* orthorhombic Ca2MoO4 (space group Pbam): HSE06 (remark: without LO-TO splitting) highest-frequency Γ mode without LO–TO splitting 676 cm-1
* rhombohedral V3MoO6 (space group R3): derived from displacements and Berry phases for the dielectric response (r2SCAN+U) average frequency ω_avg of the polar lattice vibrations 422 cm-1
* cubic Nb3Cr3N (space group Fd-3m): r2SCAN, for the best-conducting or the mean polarisation (remark: above a zero of ε1 at 10.76 eV that is too damped to count) E_pl of the lowest plasmon mode (best-conducting or average polarization) 20.22 eV
* hexagonal HfNiGa (space group P-62m): r²SCAN crystal density 11.20 g cm⁻³, energy above the convex hull of competing phases -64 meV/atom, cohesive energy (E_coh) 5.29 eV/atom, density of states at the Fermi level 0.25 per eV per atom
* K2NiF4-type barium orthostannate: HSE06 calculated minimum vertical gap between the valence and conduction bands 4.81 eV, crystal density 6.64 g cm⁻³, energy above the convex hull of competing phases -31 meV/atom; vs measured: Ba2SnO4 (I4/mmm): density 6.4 g/cm³ (nanostructure, experimental, nanocrystalline powder, hydrostatic in toluene)
* orthorhombic ordered Mg0.5Zn0.5S (space group Pna21), carriers: electrons: a model fitted to full electron-phonon transport (PBEsol, on bands fitted to HSE06's) n-type PF_max (averaged over directions, model fitted to full electron-phonon matrix elements) 3.7 μW/(cm K²)
* orthorhombic calcium titanate: PBE0 V/N 11.1 A^3/atom; vs measured: volume 11.18 Å³/atom (diffraction)
* monoclinic ordered Ga0.75Al0.25N (space group Cm): r²SCAN formation energy -0.89 eV/atom
* TiV2O6 (space group Cm): HSE06 MFP below which phonons contribute 50% of κ_lat at 300 K (HSE06, BTE) 60.6 nm, relative contribution of four-phonon processes to the scattering of heat-carrying modes at 300 K, from the Boltzmann transport equation with HSE06 6.7 %
* orthorhombic silicon monosulfide (110) surface (space group Pnma): r²SCAN surface formation energy 0.12 J/m²
* Ba7Pd5 (space group C2/m): PBEsol ω_ln 5.3 meV, λ × mean-squared phonon energy 12 meV²
* monoclinic Ag2HgSiSe3S (space group Cm), temperature: 300, carriers: electrons, doping: 19: r²SCAN effective polar optical phonon energy 13 meV, longitudinal (P-wave) modulus fed into AMSET 62 GPa
* 14H-silicon carbide (space group P3m1): r²SCAN phonon mean-free-path at a normalised accumulated thermal conductivity of 0.5 at 300 K (Peierls–Boltzmann equation, r²SCAN) 540.6 nm, lattice contribution to the thermal conductivity at 300 K (directional average, single isotope per element, r2SCAN + BTE) 382.43 W/m·K, four-phonon (4ph) share of scattering among the phonons responsible for heat transport at 300 K from the Peierls–Boltzmann equation in r2SCAN 1.1 %
* orthorhombic V3Si2O8 (space group Cmce): r²SCAN formation energy -2.76 eV/atom
* orthorhombic Y3Co2Ge7 (space group Cmmm): r²SCAN B_0 104 GPa
* D022 TaNi3 (space group I4/mmm): r²SCAN V/N 12.0 A^3/atom; vs measured: volume 12.26 Å³/atom (diffraction)